Simulation summary

According to mBEEF, Pd<sub>9</sub>Ni<sub>2</sub>Au (space group #123) (at a pressure of 9 GPa) has a net magnetic moment μ of 0.37 μB/atom.
According to HSE06, Ca<sub>2</sub>MnSbO<sub>6</sub> (space group #12) (remark: not the ground state) has a shortest Sb nearest-neighbour distance of 1.939 Å and a distance from Sb to its farthest first-shell neighbor of 1.994 Å.
At the r2SCAN level, La<sub>2</sub>BiAs (space group #123) shows a unit-cell parameter a of 4.553 Å, a lattice constant c of 6.444 Å, a mass density of 6.981 g/cm3, a mean nearest-neighbour (NN) spacing of 3.220 Å, a shortest As nearest-neighbour distance of 3.220 Å and a distance from As to its farthest first-shell neighbor of 3.222 Å.
According to PBEsol, InGeP (space group #186) (biaxial ε<sub>∥</sub> = -1.5%, (11-20) plane) has a cell volume per atom of 20.8 A^3/atom.
At the PET-MAD-S 1.6 (machine-learned potential) level, PdSnF<sub>6</sub> (space group #166) (remark: without LO-TO splitting) shows a maximum zone-center phonon frequency (no LO-TO splitting) of 547 1/cm.
At the PET-OMat-S (machine-learned potential) level, In<sub>2</sub>Ga<sub>2</sub>PSb<sub>3</sub> (space group #156) (remark: without LO-TO splitting) shows a maximum zone-center phonon frequency (no LO-TO splitting) of 286 1/cm.
At the HSE06 level, K<sub>4</sub>Li<sub>2</sub>AlGaP<sub>4</sub> (space group #23) (biaxial ε<sub>∥</sub> = +1.5%, (001) plane) shows a distance from Ga to its farthest first-shell neighbor of 2.446 Å and a lattice strain Δd/d<sub>0</sub> of the (001) planes of -1.227 %.
According to r2SCAN, Ca3Au2AgTl3 (space group P-62m) (+3% biaxial strain in the (0001) plane) has a cell volume per atom of 25.1 A^3/atom.
According to HSE06, Cd4SSeTe2 (space group I-42m) has a strong optical absorption onset E<sub>onset</sub> at 10 μm⁻¹ of 2.703 eV, an optical reflectivity at a wavelength of 589 nm of 23.47 %, a RI at 589 nm of 2.838, an extinction coefficient at 589 nm of 0.319, a RI at 193 nm of 2.026 and an extinction coefficient at 193 nm of 2.244.
According to LDA, SnCl<sub>3</sub>Br (space group #31) (at a pressure of 0.5 GPa) has a hole conductivity effective mass (directional harmonic mean) of 1.987 m_0.
According to r2SCAN, BaPtTeO<sub>6</sub> (space group #149) has a formation energy from the elements of -1.61 eV/atom.
At the PBEsol level, YAgSe<sub>2</sub> (space group #166) shows a hole conductivity effective mass (directional harmonic mean) of 0.268 m_0, a modulus of rigidity (Hill average) of 19.16 GPa, a Young's modulus E in the Hill approximation of 52.61 GPa, an elastic constant C<sub>11</sub> of 119.9 GPa and an elastic constant C<sub>12</sub> of 53.03 GPa.
At the TM level, Mo<sub>6</sub>Al<sub>7</sub> (space group #166) shows a DOS within ~0.4 eV of E<sub>F</sub> of 0.566 states/eV per atom.
According to r2SCAN+D3(BJ), V<sub>3</sub>SSe<sub>5</sub> (space group #8) has a formation energy from the elements of -0.88 eV/atom.
At the r2SCAN level, BaSrHf2O6 (space group P4/mmm) shows an electron effective mass m* of 0.48 m_0.
At the r2SCAN level, Pt<sub>5</sub>CuAl<sub>4</sub> (space group #123) shows a mass density of 13.43 g/cm3, a mean nearest-neighbour (NN) spacing of 2.620 Å, a unit-cell parameter a of 3.177 Å, a lattice constant c of 14.04 Å and a d<sub>avg</sub> (Pt site to first-shell neighbours) of 2.802 Å.
At the r2SCAN+D3(BJ) level, HfZrMoS<sub>6</sub> (space group #163) (remark: doubtful: the cells may be in different spin or electronic states, so their differences needn't come from the stated change) shows a net magnetic moment μ of 0.22 μB/atom.
According to r2SCAN, HfRuGe (space group #62) (biaxial ε<sub>∥</sub> = +1%, (100) plane) has a calculated E<sub>gap</sub> of 0.00 eV.
At the PBEsol level, La<sub>4</sub>Zn<sub>2</sub>Mg (space group #166) shows a formation energy from the elements of -0.11 eV/atom.
At the non-SCC DFTB (tight binding) level, SiO2 (space group P212121) (-1% biaxial strain in the (010) plane) shows an elastic strain energy of 0.365 meV atom⁻¹ and a mean in-plane stress (negative in compression) of -0.438 GPa.
According to PET-OMat-S (machine-learned potential), Ta<sub>3</sub>Nb<sub>2</sub>C<sub>5</sub> (space group #71) has a formation energy from the elements of -0.60 eV/atom.
At the PBEsol level, Ti<sub>2</sub>NbWC<sub>3</sub> (space group #8) (biaxial ε<sub>∥</sub> = +1.2%, (001) plane) shows a cell volume per atom of 11.6 A^3/atom.
At the r2SCAN+D3(BJ) level, N (space group #20) (at a pressure of 2 GPa) shows a median energy of optical excitations of 11.36 eV.
According to r2SCAN+D3(BJ), ZrSe<sub>3</sub> (space group #11) (biaxial ε<sub>∥</sub> = +2%, (001) plane) has a calculated minimum direct band gap of 1.107 eV.
At the LDA level, Sr2CdZnO2S2 (space group P3m1) shows an electron effective mass m* of 0.24 m_0.
At the PET-OMat-S (machine-learned potential) level, PtNiAg<sub>2</sub>Al<sub>6</sub> (space group #38) shows a formation energy from the elements of -0.28 eV/atom.
According to PBEsol, CV<sub>2</sub> (space group #164) (-2.4% [0001] uniaxial strain) has a DOS within ~0.2 eV of E<sub>F</sub> of 0.595 states/eV per atom, an average band velocity magnitude at E<sub>F</sub> of 2.237 10⁵ m/s, an elastic strain energy of 8.782 meV atom⁻¹ and a uniaxial tensile stress (negative in compression) of -10.91 GPa.
At the PBEsol level, Ba<sub>2</sub>PtCuSb<sub>2</sub> (space group #187) shows a mass density of 7.532 g/cm3, a mean nearest-neighbour (NN) spacing of 2.921 Å, a unit-cell parameter a of 4.527 Å, a lattice constant c of 9.649 Å and a mean bond length between the Cu site and its 3 nearest neighbours of 2.614 Å.
According to PBEsol+SOC, MnFeNi<sub>4</sub>Ga<sub>2</sub> (space group #123) (+3% [001] uniaxial strain) (remark: doubtful: the result may owe much to the strain of another method's geometry) has a DOS within ~0.2 eV of E<sub>F</sub> of 0.839 states/eV per atom.
According to LDA, SrMnIn3 (space group Pm-3m) (+2% uniaxial strain along [001], other dimensions held) has a net magnetic moment μ of 0.00 μB/atom.
According to AM05, Ca<sub>3</sub>PdGa<sub>3</sub>Sn<sub>2</sub> (space group #189) (remark: doubtful: it includes the strain energy of another functional's geometry) has a formation energy from the elements of -0.61 eV/atom.
At the PET-OMAD-S (machine-learned potential) level, hexagonal Pd<sub>2</sub>Si (biaxial ε<sub>∥</sub> = -1%, (10-10) plane) shows a cell volume per atom of 13.8 A^3/atom. When unstrained Pd2Si (P-62m) is measured, the volume is 13.94 Å³/atom (diffraction).